First-principles data

Crystal	Space group	Case	Method	Remark	Result	experiment
vacancy-ordered double perovskite Cs2SnCl6	Fm-3m	(110) surface, 14.6 Å film	PBEsol	-	surface energy 0.10 J/m²	-
In₂GaSe₃	-	2D slab	PBE+D3	doubtful	electron affinity 4.20 eV	-
TiSn₂S₆	C2/m, no. 12	2D slab, number of layers: 1	r2SCAN	-	ionization potential 6.74 eV	-
SnSi3Ge4	I-42m	-	rSCAN	doubtful: it includes the strain energy of another functional's geometry	formation energy 0.04 eV per atom	-
2H-AlP(112̄0)	-	slab thickness = 5.8 Å	WC	-	ionization potential 5.82 eV	-
PbGeC2	P3m1	-	PBEsol	-	theoretical band gap 0.34 eV	-
Au₅Sb	R32, no. 155	neutral Sb-on-Au antisite defect (Sb_Au) (next to 9 Au and 3 Sb), antimony-rich, 24 atoms/cell	PET-OMAD-S (machine-learned potential)	-	formation energy 0.64 eV	-
NbMoSe4	P-6m2	As substituting for Se (next to 3 Nb), 1 in 16	PET-OMat-S (machine-learned potential)	doubtful: it includes the strain energy of another functional's geometry	substitution energy 1.56 eV	-
zinc-blende CdSe(110)	-	slab thickness = 8.7 Å	PBE	-	ionization potential 5.72 eV	CdSe (phase not stated): ionisation energy 6.62 eV (single crystal, (110) face, 1x1 surface)
BC₂N(110)	P222₁, no. 17	slab thickness = 12.8 Å	HSE06@PBE	doubtful: the step to a band edge, which was taken from another method's bands, may not hold here	electron affinity 4.74 eV	-
ReMo₂O₉	P3̄m1, no. 164	-	r2SCAN	-	theoretical band gap 0.00 eV	-
strontianite (SrCO₃)	Pnma, no. 62	(001) face, slab thickness = 12.6 Å	PBEsol+D3(BJ)	doubtful: it includes the strain energy of another functional's geometry	surface energy 0.99 J/m²	-
β-InSe	P6₃/mmc, no. 194	-	r2SCAN+D3(BJ)-ATM	-	hole mass (harmonic mean over directions) 0.237 m_e	InSe (3-layer polytype, R3m): hole mass 0.73 m_e (in the basal plane, photoluminescence of acceptor levels)
MgGeN₂(112̄0)	P3m1, no. 156	slab thickness = 6.4 Å	PBEsol	-	surface energy 1.21 J/m²	-
GaAl	R-3m	(10-10) surface, 10.1 Å film	rSCAN	doubtful: it includes the strain energy of another functional's geometry	surface energy 0.60 J/m²	-
PbSe	Cmcm, no. 63	2D slab, number of layers: 1	rev-vdW-DF2	-	theoretical band gap 1.26 eV	bulk PbSe (halite, Fm-3m): band gap 0.27 eV
Fe(111)	Fm3̄m, no. 225	slab thickness = 3.9 Å	PW91	doubtful	net magnetic moment 0.56 μB per atom	-
TaNbAl6	C2/m	neutral Al vacancy (next to 8 Al, 1 Nb and 3 Ta), 24-atom cell, from the pure elements	WC	doubtful: it includes the strain energy of another functional's geometry	formation energy 2.74 eV	-
omega-Zr	-	-	rev-vdW-DF2	-	density of states within about 0.4 eV of the Fermi level 1.076 states/eV per atom	-
FePI	Pmn2₁, no. 31	neutral P vacancy (V_P), supercell of 24 atoms	optB88-vdW	doubtful: the moment doesn't fit the electron count, so bands are partly filled on this k-mesh	net spin moment of the cell 0.853 μB; largest spin moment on one atom 0.332 μB	-
BiSbSeTe2	C2/m	sheet, 2 layers	PBE0@PBE	-	ionization potential 5.28 eV	-
Hg₂SSe(112̄0)	P3m1, no. 156	slab thickness = 4.3 Å	PBE	-	surface energy 0.08 J/m²	-
Y₂Sc₂Si₃(112̄0)	P6̄m2, no. 187	slab thickness = 11.8 Å	PBEsol	-	surface energy 1.12 J/m²	-
FeB2	Pnma	(100) surface, 11.9 Å film	WC	doubtful: it includes the strain energy of another functional's geometry	surface energy 3.30 J/m²	-